Calculated properties

BAs in #42 | GFN1-xTB (tight binding) | mean atomic volume: 17.6 Å³/atom; vs observed: BAs (F-43m): volume 13.63 Å³/atom (diffraction)
MoPBr in P-6m2, at 6 GPa | DFT (LDA) | mean atomic volume: 16.5 Å³/atom
Li2SnMoO6 in R-3 | SevenNet-0 (machine-learned potential) | mean atomic volume: 11.0 Å³/atom
MoReS2Te2 in #156, -1.6% uniaxial strain along [0001] | PBE+D3(BJ) | mean atomic volume: 19.8 Å³/atom
stishovite (SiO2) | non-SCC DFTB (tight binding) | mean atomic volume: 7.5 Å³/atom; vs observed: volume 7.75 Å³/atom (diffraction)
Cu4OsN4 in #215 | PET-OMat-S (machine-learned potential) | mean atomic volume: 11.5 Å³/atom
NaScTe2 in I4/mcm, at 1 GPa | SevenNet-0 (machine-learned potential) | mean atomic volume: 29.7 Å³/atom
Ba3ZrTi2O9 in #123, -1% biaxial strain in the (001) plane | DFT-PBEsol | mean atomic volume: 13.1 Å³/atom
BaNiGeO4 in #19 | PBE+U | mean atomic volume: 15.5 Å³/atom
BaPbZr2O6 in P4/mmm | DFT-PBEsol | mean atomic volume: 14.5 Å³/atom
Ti3TaO8 in #10 | DFT-r2SCAN | mean atomic volume: 10.9 Å³/atom
Na2La2SbCl5 in I4/mmm, at 6 GPa | PBE+D3(BJ) | mean atomic volume: 27.6 Å³/atom
Hf4Mo2BN in P-3m1, at 8 GPa | DFT-PBE | mean atomic volume: 15.4 Å³/atom
TaNbRe2 in C2/m | SevenNet-0 (machine-learned potential) | mean atomic volume: 16.5 Å³/atom
wurtzite InN in #186, +0.75% uniaxial strain along [1-100] | PET-OMat-S (machine-learned potential) | mean atomic volume: 16.1 Å³/atom; vs observed: unstrained InN (P63mc): volume 15.39 Å³/atom (diffraction)
In2GaAlSe6 in P-6m2 | PBE+D3 | mean atomic volume: 25.1 Å³/atom